Calculated properties

CuBS2 (I-42d) | HSE06 | calculated largest spacing between adjacent energy levels near the Fermi level 2.785 eV | calculated energy of the lowest unoccupied state relative to the highest occupied state 2.785 eV; vs observed: band gap 3.61 eV (powder, UV-Vis diffuse reflectance)
Pb4S7O (R3) | HSE06 | calculated energy band gap 0.0 eV